DFT results

Calculations on VAsO5 (space group P4/nmm) (on the lattice of VPO5) with vdW-DF2 yield a calculated bandgap energy of 1.51 eV.

With r2SCAN meta-GGA, we obtain for In6AlAs7 (space group R3m) a calculated bandgap energy of 0.31 eV.

In experiments on GaSe (P63/mmc), the band gap is 1.98 eV (295 K, optical absorption). Calculations on β-gallium monoselenide (space group P6_3/mmc) (initial space group P63/mmc) with HSE06+D3(BJ) yield a calculated bandgap energy of 1.89 eV.

With r2SCANh+SOC, we obtain for CuHg2AlTe4 (space group I-42m) a calculated bandgap energy of 0.79 eV.

With HSE06 hybrid DFT, we obtain for MnAlSn (space group Pnma) (remark: doubtful: the k-points may have missed a band edge, or a crossing of bands) a calculated bandgap energy of 1.82 eV.

Calculations on Ti3RuAl3Sn2 (space group P-62m) with OFR2 yield a calculated bandgap energy of 0.00 eV.

With HSE06 hybrid DFT, we obtain for CoNiCu (space group P4mm) a calculated bandgap energy of 0.00 eV.

With HSE06 hybrid DFT, we obtain for Ba2AlTaO6 (space group Fm-3m) (+0.5% uniaxial strain along [001]) a calculated bandgap energy of 4.75 eV.

With HSE06 hybrid DFT, we obtain for YVN2 (space group R-3m) a calculated bandgap energy of 0.00 eV.

In the lab, unstrained ZnS (zincblende, F-43m) shows a band gap of 3.68 eV (300 K). With DD-r2SCANH, we obtain for 10H-zinc monosulfide ((11-20) in-plane biaxial strain of -0.75%) a calculated bandgap energy of 3.99 eV.

In experiments on unstrained CdS (wurtzite, P63mc), the band gap is 2.45 eV. With r2SCAN meta-GGA, we obtain for rock-salt CdS (space group Fm-3m) (+1% biaxial strain in the (110) plane, other dimensions held) a calculated bandgap energy of 0.71 eV.

Calculations on PbTi2O5 (space group C2) with GW (G0W0 from PBEsol) yield a calculated bandgap energy of 4.23 eV.

With GGA-PBEsol, we obtain for CuHg2InSe4 (space group I-4) (+1% biaxial strain in (001), no Poisson relaxation) a calculated bandgap energy of 0.00 eV.

With HSE06 hybrid DFT, we obtain for Sr2Bi2O2Se3 (space group C2/m) a calculated bandgap energy of 1.71 eV.

Calculations on In4NAs3 (space group Pmm2) with HSE06 hybrid DFT yield a calculated bandgap energy of 0.00 eV.

In experiments on SnS2 (4-layer polytype, P63mc) at ambient pressure, the band gap is 2.22 eV (optical absorption). With DD-RSH-CAM, we obtain for 4H-stannic sulfide (at p = 4 GPa) a calculated bandgap energy of 1.91 eV.

Calculations on B19 WIr (space group Pmma) ((010) in-plane biaxial strain of -2.25%) with r2SCAN meta-GGA yield a calculated bandgap energy of 0.00 eV.

With SG4, we obtain for Pd6Cu2AgZn3 (space group P-1) a calculated bandgap energy of 0.00 eV.

With HSE06 hybrid DFT, we obtain for ordered Sn0.5Si0.5HfO4 (space group C2/m) a calculated bandgap energy of 3.72 eV.

With optB88-vdW, we obtain for B2PSb (space group R3m) (+1% uniaxial strain along [11-20]) a calculated bandgap energy of 0.29 eV.

With GW (G0W0 from PBEsol), we obtain for tetragonal scheelite bismuth vanadium tetraoxide ((001) in-plane biaxial strain of +2%) a calculated bandgap energy of 3.55 eV.

Calculations on TiSnTaSe6 (space group P3m1) (+2% biaxial strain in (10-10), no Poisson relaxation) with HSE06+D3(BJ) yield a calculated bandgap energy of 0.00 eV.

Calculations on ordered In0.4Ga0.4Al0.2P (space group Imm2) with WC yield a calculated bandgap energy of 1.27 eV.

With HSE06 hybrid DFT, we obtain for Mg3ZnO4 (space group P-6m2) (at 6 GPa) a calculated bandgap energy of 4.31 eV.